Calculated properties

GGA-PBEsol run on FeTiO3 [#38] finished: lattice parameter along the a axis = 2.975 Å, unit cell dimension b = 3.829 Å, lattice parameter c = 9.993 Å, crystallographic density D_x = 4.426 g/cm^3, mean nearest-neighbour (NN) spacing = 1.923 Å [experimental value: FeTiO3 (ilmenite, R-3): density 4.7 g/cm³ (from specific gravity)]
r2SCAN+rVV10 run on Cd3GeI8 [#166], -0.5% biaxial strain in the (0001) plane finished: lattice parameter along the a axis = 8.439 Å, lattice parameter c = 20.85 Å, crystallographic density D_x = 5.521 g/cm^3, mean nearest-neighbour (NN) spacing = 2.991 Å, minimum distance from Cd to its nearest neighbors = 2.983 Å, longest Cd–neighbour distance in the first coordination sphere = 2.996 Å
r²SCAN run on ordered Sn0.125Ge0.125Si0.75 [#111], +2.4% biaxial strain in the (001) plane finished: lattice parameter along the a axis = 5.739 Å, lattice parameter c = 5.508 Å, crystallographic density D_x = 3.294 g/cm^3, mean nearest-neighbour (NN) spacing = 2.431 Å, minimum distance from Ge to its nearest neighbors = 2.441 Å, longest Ge–neighbour distance in the first coordination sphere = 2.441 Å
r2SCAN+rVV10 run on Sn3NbS8 [#164] finished: lattice parameter along the a axis = 7.313 Å, lattice parameter c = 5.871 Å, crystallographic density D_x = 4.308 g/cm^3, mean nearest-neighbour (NN) spacing = 2.525 Å
r²SCAN run on Cd2OS [#156], at 2 GPa finished: lattice parameter along the a axis = 3.822 Å, lattice parameter c = 6.316 Å, crystallographic density D_x = 5.671 g/cm^3, mean nearest-neighbour (NN) spacing = 2.268 Å, minimum distance from O to its nearest neighbors = 2.170 Å, longest O–neighbour distance in the first coordination sphere = 2.273 Å
r²SCAN run on Rb4Au4Se2TeS [Imm2] finished: lattice parameter along the a axis = 6.896 Å, unit cell dimension b = 14.01 Å, lattice parameter c = 8.365 Å, crystallographic density D_x = 5.947 g/cm^3, mean nearest-neighbour (NN) spacing = 2.772 Å, minimum distance from Te to its nearest neighbors = 2.591 Å
r²SCAN run on Sn2InNi3 [#191], +3% biaxial strain in the (0001) plane finished: lattice parameter along the a axis = 5.435 Å, lattice parameter c = 4.159 Å, crystallographic density D_x = 8.247 g/cm^3, mean nearest-neighbour (NN) spacing = 2.624 Å, minimum distance from Sn to its nearest neighbors = 2.605 Å, longest Sn–neighbour distance in the first coordination sphere = 2.605 Å
r²SCAN run on MnFe3B2 [#42] finished: lattice parameter along the a axis = 4.257 Å, unit cell dimension b = 7.236 Å, lattice parameter c = 7.276 Å, crystallographic density D_x = 7.234 g/cm^3, mean nearest-neighbour (NN) spacing = 2.167 Å, average distance from Mn to its 15 nearest neighbors = 2.520 Å
r²SCAN run on gallium(III) nitride, +1.2% uniaxial strain along [11-20] finished: lattice parameter along the a axis = 3.189 Å, lattice parameter c = 5.184 Å, crystallographic density D_x = 6.044 g/cm^3, mean nearest-neighbour (NN) spacing = 1.951 Å, minimum distance from Ga to its nearest neighbors = 1.951 Å, longest Ga–neighbour distance in the first coordination sphere = 1.957 Å [experimental value: GaN (wurtzite, P63mc): a = 3.189, c = 5.186 Å (single crystal, 5e+19 carriers per cm³, 298 K, platelets grown at high pressure, high free-electron concentration, X-ray diffraction); unstrained GaN (hexagonal, P63mc): density 6.1 g/cm³ (293 K)]
r²SCAN run on yttrium indium oxide [#62], at 6 GPa finished: lattice parameter along the a axis = 5.780 Å, unit cell dimension b = 7.958 Å, lattice parameter c = 5.429 Å, crystallographic density D_x = 6.695 g/cm^3, mean nearest-neighbour (NN) spacing = 2.145 Å, minimum distance from In to its nearest neighbors = 2.116 Å
r²SCAN run on α-tin(II) sulfide [#62], at 1.5 GPa finished: lattice parameter along the a axis = 11.16 Å, unit cell dimension b = 3.952 Å, lattice parameter c = 4.404 Å, crystallographic density D_x = 5.157 g/cm^3, mean nearest-neighbour (NN) spacing = 2.628 Å, minimum distance from Sn to its nearest neighbors = 2.628 Å [experimental value: SnS (Pnma): a = 11.19, b = 3.98, c = 4.33 Å (295 K, synchrotron powder XRD, on the paper's own axes); SnS (herzenbergite, GeS type, Pnma) at ambient pressure: density 5.197 g/cm³ (298 K, X-ray diffraction)]
HSE run on HgCu2SiSeS2Te [#8], -0.5% uniaxial strain along [100] finished: lattice parameter along the a axis = 8.134 Å, unit cell dimension b = 8.067 Å, lattice parameter c = 6.754 Å, crystallographic density D_x = 5.799 g/cm^3, mean nearest-neighbour (NN) spacing = 2.315 Å, minimum distance from Se to its nearest neighbors = 2.295 Å